DFT results

* ordered Hf₀.₅Zr₀.₅SiO₄ (P4̄2m): r2SCAN optical absorption threshold at 10 per micron 5.588 eV, optical reflectivity at a wavelength of 589 nm 13.07 %, 589 nm refractive index 2.133, k (589 nm) 0.000, 193 nm refractive index 2.701, k (193 nm) 0.528
* CoPdSi₄ (R3̄m): r2SCAN E_form -0.30 eV per atom
* Sr₃PbS₄ (P4/mmm), with the lattice vectors of Sr₃CaS₄: PBEsol conduction-band effective mass 0.20 m0
* Ta₂W₃Mo₂ (R3̄m), +1% isotropic strain within the (0001) plane: PBEsol cell volume per atom 16.2 Å^3/atom
* CdAl₄SbAs₃Se (Pm), +1.5% isotropic strain within the (100) plane: mBEEF conduction-band effective mass 0.13 m0
* GeI₃ (R3̄), at 2 gigapascals: HSE06+D3 volumetric change -19.53 %
* V₅NiSi₂ (P4̄m2): PBEsol second-order elastic constant C33 421.6 GPa, second-order elastic constant C44 81.40 GPa, Poisson's ratio (Voigt–Reuss–Hill average) 0.319, polycrystalline P-wave velocity 7.216 km/s, transverse elastic wave velocity in the polycrystal 3.719 km/s, elastic-constant Debye temperature T_D 538.3 K
* Heusler ScPt₂Al: r2SCAN bulk elastic modulus 173 GPa
* IrCo3 (Imm2), +1.6% biaxial strain in the (001) plane: MACE-MPA-0 (machine-learned potential) cell volume per atom 12.2 Å^3/atom
* rock-salt YN (Fm-3m), +1.6% biaxial strain in the (110) plane: revM06 computed minimum direct band gap 3.247 eV, energy difference ΔE with respect to the unstrained lattice 8.740 meV/atom, average in-plane normal stress (+ tensile, − compressive) 6.039 GPa [lab value: unstrained YN (Fm-3m): smallest direct gap 1.45 eV (powder, optical absorption edge)]
* Pd₂Fe₂Co₃ (R3m): SevenNet-0 (machine-learned potential) E_form 0.07 eV per atom
* CoB (Pnma): PBEsol cell volume per atom 7.5 Å^3/atom [lab value: volume 7.86 Å³/atom (diffraction)]
* SrRuFeO₆ (P3̄1m): PBEsol (remark: not the ground state; doubtful: the cells may be in different spin or electronic states, so their differences needn't come from the stated change) E − E(P312 ordering) 42.55 meV/atom
* NaCaLuF₆ (P3): PET-MAD-S 1.6 (machine-learned potential) E_form -4.08 eV per atom
* Ta₂TiSiC₄ (P3m1): PBEsol cell volume per atom 12.7 Å^3/atom
* Mn₂CoAl (F4̄3m), +1.5% isotropic strain within the (110) plane: N12 (remark: doubtful) cell volume per atom 11.3 Å^3/atom
* SmFe₂C₂ (I4/mmm): PBEsol E_form -0.31 eV per atom
* BeCdGe₂As₄ (I4̄2m): PET-MAD-S 1.6 (machine-learned potential) (remark: without LO-TO splitting) highest-frequency Γ mode without LO–TO splitting 507 cm^-1
* Hf₆MnAsP (P6̄), AFM, alternating (0001) planes: r2SCAN DOS within ~0.4 eV of E_F 0.718 states/eV per atom
* C₁₀H₁₂N₂S₄ (P1̄): DD-r2SCANH computed energy gap 5.06 eV
* As₂TeO₆ (Aea2): r2SCAN reciprocal of the direction-averaged inverse hole effective mass 2.611 m0, median of the energy distribution of optical transitions 8.051 eV
* NbCu₇ (Fm3̄m), +1.6% isotropic strain within the (001) plane: PBEsol (remark: doubtful: the cells may be in different spin or electronic states, so their differences needn't come from the stated change) energy difference ΔE with respect to the unstrained lattice -2.758 meV/atom, average in-plane normal stress (+ tensile, − compressive) 2.049 GPa
* Ga₃B₃As₄Sb₂ (P3m1), -3.6% isotropic strain within the (0001) plane: r2SCAN (remark: doubtful) shortest bond length from Sb to its first coordination sphere 2.258 Å
* NaScAs₂O₇ (C2), +2% isotropic strain within the (001) plane: HSE06 cell volume per atom 13.5 Å^3/atom